DFT results

## GaInSSe in R3m, #160, uniaxial strain ε = +1.5% along [11-20]
MACE-MPA-0+D3(BJ) (machine-learned potential) results
atomic volume: 26 Å3/atom

## BiNaS2 in P4/mmm, #123
PW91 results
atomic volume: 23 Å3/atom

## NaCl in P6_3/mmc, #194
PET-MAD-S 1.6 (machine-learned potential) results
atomic volume: 23 Å3/atom
measured: NaCl (Fm-3m): volume 21.99 Å³/atom (293 K, diffraction)

## Pb2AsTaO6 in Fm-3m
SevenNet-l3i5 (machine-learned potential) results
atomic volume: 14 Å3/atom

## PdNiCoIrSi8 in R3m, #160
PBE results
atomic volume: 14 Å3/atom

## NiCuSn2 in Pnnm
PBE results
atomic volume: 18 Å3/atom

## WNbLiO6 in R3, #146
PBE results
atomic volume: 12 Å3/atom
measured: WNbLiO6 (P-421m): volume 11.29 Å³/atom (diffraction)

## GaSe in I4/mcm, #140, uniaxial strain ε = +2.4% along [110]
PBEsol results
atomic volume: 23 Å3/atom
measured: unstrained GaSe (P63/mmc): volume 24.24 Å³/atom (diffraction)